Computed values

Crystal	Symmetry	System	Theory	Remark	Maximum zone-center phonon frequency (no LO-TO splitting) [1/cm]	measured
Sr$_{3}$Bi$_{2}$Se$_{6}$	R$\bar{3}$m	-1.5% uniaxial strain parallel to [1$\bar{1}$00]	rVV10	without LO-TO splitting	193	-
Hf$_{2}$Ti$_{2}$SSe$_{7}$	P3m1	(0001) in-plane biaxial strain of +1%	rVV10	without LO-TO splitting	297	-
Y$_{4}$PAsBiSb	P2/m	-	DFT (PBEsol)	without LO-TO splitting	259	-
Na$_{2}$PbCdCl$_{6}$	R3	-	SevenNet-l3i5 (machine-learned potential)	without LO-TO splitting	225	-
K2RbP	Fm-3m, no. 225	-	PET-MAD-S 1.6 (machine-learned potential)	without LO-TO splitting	140	-
ordered AlTe0.25Se0.25S0.5	R3m	-	rVV10	without LO-TO splitting	446	-
rocksalt GaTe	Fm$\bar{3}$m	(001) biaxial strain, ε$_{∥}$ = +2.25%, ε$_{⊥}$ = 0	optPBE-vdW	without LO-TO splitting	76	unstrained GaTe (monoclinic layered, C2/m): highest zone-centre phonon 280 cm⁻¹ (300 K, Raman spectroscopy)
CoZnSn$_{2}$O$_{6}$	R3	-	MACE-MPA-0 (machine-learned potential)	without LO-TO splitting	564	-
BaCdO2	Pnma	on the lattice of SrCdO2	r2SCAN+D4	without LO-TO splitting	560	-
LaTiPt2Zn	I-4m2	-	SevenNet-l3i5 (machine-learned potential)	without LO-TO splitting	203	-
Ca2ZnO3	Cc	-	DFT (PBEsol)	without LO-TO splitting	504	-
Cu$_{2}$Ga$_{3}$	P$\bar{3}$m1	keeping the Cu$_{2}$Al$_{3}$ lattice	hybrid DFT (HSE06)	without LO-TO splitting	232	-
AlVO$_{4}$	F$\bar{4}$3m	(001) in-plane biaxial strain of -1%	DFT (r2SCAN)	without LO-TO splitting	1062	-
In$_{3}$AuSb$_{4}$	I$\bar{4}$2m	keeping the In$_{3}$GaSb$_{4}$ lattice	DFT (r2SCAN)	without LO-TO splitting	168	-
C$_{2}$MgN$_{2}$S$_{2}$	P2$_{1}$/c	-	MACE-MPA-0+D3(BJ) (machine-learned potential)	without LO-TO splitting	2143	-
Mg3BN3	P4/mmm	+2.4% uniaxial strain along [110]	DFT (PBEsol)	without LO-TO splitting	1737	-
Mg$_{3}$Ca	Fm$\bar{3}$m	-	PET-OMAD-S (machine-learned potential)	without LO-TO splitting	229	-
SrSnS$_{2}$	R$\bar{3}$m	keeping the SrPbS$_{2}$ lattice	PET-OMat-S (machine-learned potential)	without LO-TO splitting	222	-
CuHg$_{2}$GaSe$_{4}$	I$\bar{4}$	-	DFT (r2SCAN)	without LO-TO splitting	239	-
MgHfIrGa	F$\bar{4}$3m	-	DFT (PBEsol)	without LO-TO splitting	308	-
Ti$_{2}$NbSi$_{2}$	P4/mbm	+3% uniaxial strain parallel to [110]	hybrid DFT (HSE06)	without LO-TO splitting	478	-
SrMgPt$_{2}$Al	I$\bar{4}$m2	-	DFT (r2SCAN)	without LO-TO splitting	310	-
TbRu2B2	I4/mmm	-	SevenNet-l3i5 (machine-learned potential)	without LO-TO splitting	487	-
SnGeO4	Pmmm	+4.5% uniaxial strain along [100], other dimensions held	rigid-ion Morse (force field)	without LO-TO splitting	899	-